Calculated properties

Calculations on Y2NiIn8 (P4/mmm) with DFT-PBE yield a volume of 23.6 A^3/atom.
When unstrained In2ZnSe4 (I-4) is measured, the volume is 26.60 Å³/atom (diffraction). With DFT-PBE, we obtain for defect chalcopyrite In2ZnSe4 ((001) plane strained biaxially by +2%) a volume of 28.9 A^3/atom.
With DFT-PBEsol, we obtain for InAlSc4N6 (C2/m, No. 12) (uniaxial [010] strain of +1%) a volume of 11.0 A^3/atom.
With DFT-PBEsol, we obtain for KEuAg2As2 (P-3m1) a volume of 24.4 A^3/atom.
With PET-OMat-S (machine-learned potential), we obtain for Ga3Sc4N7 (C2/m, No. 12) a volume of 10.9 A^3/atom.
Experimentally, LiGaO2 (Pna21) has a volume of 10.75 Å³/atom (diffraction). With MACE-MPA-0 (machine-learned potential), we obtain for LiGaO2 (P63/mmc) a volume of 11.3 A^3/atom.
Calculations on alpha-SnCsBr3 with CHGNet 0.3.0 (machine-learned potential) yield a volume of 41.5 A^3/atom.
With DFT-PBEsol, we obtain for GaIn2Te2Se (Immm, No. 71) (uniaxial [010] strain of +3%) a volume of 26.7 A^3/atom.
With DFT-PBE, we obtain for Mn2NCl (P3m1, No. 156) ((0001) plane strained biaxially by -1.2%) a volume of 13.1 A^3/atom.
Experiment gives PbSe (Fm-3m) at ambient pressure a volume of 28.71 Å³/atom (diffraction). With PET-OMat-S (machine-learned potential), we obtain for PbSe (Fm-3m, No. 225) (at p = 4 GPa) a volume of 27.9 A^3/atom.
Calculations on Mn2FeCo (Pmm2) with MEAM (force field) yield a volume of 11.8 A^3/atom.
Calculations on GaIn3O6 (R3, No. 146) with MACE-MPA-0 (machine-learned potential) yield a volume of 12.3 A^3/atom.